Computed values

Formula; Space group; System; Functional; Result; lab value
Ba2ZrSnO6; P4/mmm; fixed Sr2ZrSnO6 cell; DFT (PBEsol); "shear modulus (Hill average) 109.3 GPa; Young's modulus (Hill average) 276.0 GPa; elastic constant C11 338.6 GPa; elastic constant C12 141.8 GPa; elastic constant C13 106.1 GPa"; -
CoCuAl2; P4/mmm; -; PET-OMat-S (machine-learned potential); "shear modulus (Hill average) 66.73 GPa; Young's modulus (Hill average) 172.8 GPa; elastic constant C11 194.2 GPa; elastic constant C12 115.6 GPa; elastic constant C13 120.8 GPa; elastic constant C33 164.2 GPa"; -
rock-salt YSb; Fm-3m; -; MACE-MPA-0 (machine-learned potential); "shear modulus (Hill average) 35.42 GPa; Young's modulus (Hill average) 88.38 GPa; elastic constant C11 139.0 GPa; elastic constant C12 18.10 GPa; elastic constant C44 24.39 GPa; Poisson's ratio (Hill average) 0.248"; -
Ba2TiSiO6; Fm-3m; -; MACE-MPA-0+D3(BJ) (machine-learned potential); "shear modulus (Hill average) 123.7 GPa; Young's modulus (Hill average) 306.2 GPa; elastic constant C11 297.9 GPa; elastic constant C12 143.2 GPa; elastic constant C44 169.4 GPa; Poisson's ratio (Hill average) 0.238"; -
B1 aluminum nitride; -; -; MACE-MPA-0 (machine-learned potential); "shear modulus (Hill average) 222.4 GPa; Young's modulus (Hill average) 514.1 GPa; energy relative to the wurtzite structure 173.4 meV/atom"; AlN (P63mc): shear modulus = 131 GPa (ceramic, average over several tests, plate impact tests), Young's modulus = 300 GPa (ceramic, 95% purity, zero open porosity)
Ga4PAs3; Pmm2; -; DFT (PBEsol); "shear modulus (Hill average) 45.71 GPa; Young's modulus (Hill average) 113.5 GPa; Poisson's ratio (Hill average) 0.242; Vickers hardness (empirical estimate) 6.903 GPa; longitudinal speed of sound in a polycrystal 5.159 km/s"; -
nantokite (copper(I) chloride); -; -; rSCAN; "shear modulus (Hill average) 8.66 GPa; Young's modulus (Hill average) 24.75 GPa; elastic constant C11 64.88 GPa; elastic constant C12 54.86 GPa; elastic constant C44 12.49 GPa"; shear modulus = 8.9 GPa, Young's modulus = 24.8 GPa, C11 = 47 GPa (sphalerite, 300 K), C12 = 36.3 GPa (single crystal, 300 K), C44 = 15.7 GPa (cubic ZnS structure)
La2Ti3AuSi4; P-4m2; -; SevenNet-0 (machine-learned potential); "shear modulus (Hill average) 34.98 GPa; Young's modulus (Hill average) 94.67 GPa; elastic constant C11 132.9 GPa; elastic constant C12 88.61 GPa; elastic constant C13 89.83 GPa; elastic constant C33 173.6 GPa"; -
ordered InP0.5As0.5; P3m1; -; DFT (PBEsol); "shear modulus (Hill average) 28.22 GPa; Young's modulus (Hill average) 73.09 GPa; elastic constant C11 101.5 GPa; elastic constant C12 44.68 GPa; elastic constant C13 31.82 GPa; elastic constant C33 115.3 GPa"; -
Ga7AlP3As5; Cm; -; GFN1-xTB (tight binding); "shear modulus (Hill average) 32.26 GPa; Young's modulus (Hill average) 82.35 GPa"; -
Ti2Nb2MoC5; R-3m; -; MACE-MPA-0 (machine-learned potential); "shear modulus (Hill average) 178.0 GPa; Young's modulus (Hill average) 446.4 GPa; elastic constant C11 521.8 GPa; elastic constant C12 166.6 GPa; elastic constant C13 213.4 GPa; elastic constant C33 490.6 GPa"; -
TiSn3S6Se2; Cm; -; PET-MAD-S 1.6+D3(BJ) (machine-learned potential); "shear modulus (Hill average) 27.90 GPa; Young's modulus (Hill average) 69.90 GPa"; -